First-principles data

PBEsol run on tetragonal ordered Hf0.25Zr0.75O2 (space group P-4m2) finished: volume = 11.0 Å³/atom
r²SCAN run on monoclinic Ag3Cu3Sn2 (space group Pm) finished: volume = 16.6 Å³/atom
PBEsol run on trigonal ordered InAs0.5Sb0.5 (space group P3m1) finished: volume = 31.4 Å³/atom
r²SCAN run on rhombohedral NiMn (space group R-3m) (remark: doubtful) finished: volume = 10.4 Å³/atom; vs lab value: NiMn (P4/mmm): volume = 11.89 Å³/atom (diffraction)
WC run on rhombohedral PbSiS3 (space group R3c), -1% uniaxial strain along [0001] finished: volume = 26.5 Å³/atom
LDA run on orthorhombic SnMgO2 (space group Imma) finished: volume = 16.0 Å³/atom
PBE+D3(BJ) run on monoclinic NbPtS4 (space group P2/m), at 2 GPa finished: volume = 18.0 Å³/atom
MACE-MPA-0+D3(BJ) (machine-learned potential) run on trigonal ordered Hf0.8Zr0.2Se2 (space group P-3m1) finished: volume = 24.0 Å³/atom
PET-MAD-S 1.6 (machine-learned potential) run on orthorhombic Cu6InBi (space group Pmm2), -1.5% biaxial strain in the (001) plane finished: volume = 14.8 Å³/atom
PBEsol run on SiGe (space group P3m1) finished: volume = 21.5 Å³/atom
r²SCAN run on hexagonal protactinium nitride (PaN) (space group P63mc) finished: volume = 18.4 Å³/atom
r²SCAN run on orthorhombic ordered Hf0.8Zr0.2N (space group Immm) finished: volume = 11.6 Å³/atom
PBE run on MnFe7 (space group P2/m), +2% biaxial strain in the (001) plane finished: volume = 11.7 Å³/atom
rigid-ion Morse (force field) run on orthorhombic ordered Mg0.5Zn0.5Sn2O5 (space group Amm2) finished: volume = 12.9 Å³/atom
SevenNet-0 (machine-learned potential) run on trigonal Li2PtC2 (space group P-3m1), +0.5% uniaxial strain along [11-20] finished: volume = 14.3 Å³/atom
PBE run on rhombohedral TaTiC2 (space group R-3m), +2.4% uniaxial strain along [1-100] finished: volume = 10.9 Å³/atom